| Formula | Symmetry | Case | expt. | Theory | Remark | Result |
|---|---|---|---|---|---|---|
| TaVO5 | P21/m | +1% uniaxial strain along [100] | - | PBE | - | conduction-band effective mass 2.35 m_e |
| Sn2SSe2Te | P-3m1 | - | - | PBE+D3(BJ) | - | theoretical density 5.964 g/cc; nearest-neighbor distance averaged over all atoms 2.778 Å; length of lattice vector a 3.829 Å; c-axis lattice parameter 24.35 Å; mean Sn-site bond distance (CN = 6) 2.909 Å |
| YFe4Ni3O12 | Im-3 | - | - | PBE+U | - | heat of formation -1.64 eV atom⁻¹ |
| InBa2NbO6 | P4/mmm | at p = 1.5 GPa | - | r2SCAN | - | volume per atom 14.3 Å³ per atom |
| ordered Mo0.5W0.5Se2 | P-3m1 | - | Mo0.5W0.5Se2 (monolayer, P63/mmc): optical gap = 1.57 eV (monolayer, 300 K, photoluminescence) | HSE06@PBE | - | computed energy gap 1.19 eV |
| Cs2MnFeS4 | Imm2 | (001) biaxial strain, ε = -2% | - | PET-OMat-S (machine-learned potential) | not the ground state | volume per atom 28.5 Å³ per atom |
| ordered Mg0.5Zn0.5O | P3m1 | P3m1-ordered, unlike-pair fraction 17% | - | revPBE | doubtful: it includes the strain energy of another functional's geometry | heat of formation -1.88 eV atom⁻¹ |
| NaS | P-62m | at p = 6 GPa | NaS (R-3m) at ambient pressure: volume = 26.23 Å³/atom (diffraction) | LDA | - | volume per atom 18.5 Å³ per atom |
| SiC4 | R3m | - | - | PET-OMat-S (machine-learned potential) | - | heat of formation 0.35 eV atom⁻¹ |
| ScAlO3 | R3m | +2% uniaxial strain along [11-20] | - | PBEsol | - | average strain perpendicular to the loading direction -0.673 % |
| ordered Cd0.875Hg0.125S | Cm | (010) biaxial strain, ε = +2% | - | CHGNet 0.3.0+D3(BJ) (machine-learned potential) | - | volume per atom 25.6 Å³ per atom |
| ZrCr4N5 | I4/mmm | - | - | PBE | - | density of states N(E) averaged over approximately EF ± 0.2 eV 0.662 states/eV per atom; spin polarization P close to the Fermi level 60.27 %; maximum local spin moment 2.772 μ_B |
| Ba3Mg2Hf3As10 | Amm2 | - | - | PBE | - | volume per atom 25.1 Å³ per atom |
| gamma-ZnCl2 | - | - | - | PBE0 | - | computed energy gap 6.09 eV |
| K2GeWF12 | Cmmm | - | - | LDA | - | heat of formation -2.89 eV atom⁻¹ |
| hexagonal Laves phase ScFe2 | - | FM state | ScFe2 (P63/mmc): net moment = 0.773 μB/atom (at 4 K, from magnetisation isotherms, on a powder) | PBEsol | - | total magnetic moment per atom 0.81 μB per atom |
| CuAlCl2Br2 | Cm | uniaxially strained by +1% along [010] | - | PBE+D3(BJ) | - | conduction-band effective mass 0.40 m_e |
| Dy2Ni2SiGe2 | Cmcm | - | - | PBE | - | volume per atom 17.2 Å³ per atom |
| cubic CsPbBr3 | Pm-3m | under +5.4% shear between [110] and [001] | - | PET-OMAD-S (machine-learned potential) | - | strain energy per atom 1.192 meV per atom; shearing stress 0.189 GPa |
| ordered W0.5Mo0.5O3 | - | freestanding sheet, both in-plane lattice constants changed by +0.75% | - | PET-OMat-S (machine-learned potential) | - | strain energy per atom 1.482 meV per atom; mean in-plane stress (σxx + σyy)/2 (negative in compression) 1.714 N/m |
| MoFeCuMg | P4mm | - | - | PET-OMat-S (machine-learned potential) | - | min. optical phonon freq. at Γ (imag. as negative) 121.5 1/cm |
| cubic BaZrO3 | Pm-3m | -2.25% biaxial (001) strain at constant perpendicular cell length | unstrained BaZrO3 (Pm-3m): static permittivity = 43 (ceramic, at 1 MHz) | PBE | - | static k value 57.1 |
| ordered Hf0.25Zr0.75C | P4/mmm | (001) biaxial strain, ε = +0.5% | - | PET-MAD-S 1.6 (machine-learned potential) | - | volume per atom 13.1 Å³ per atom |
| BiFeO3 | P4mm | - | - | PBE | doubtful: it includes the strain energy of another functional's geometry | heat of formation -1.14 eV atom⁻¹ |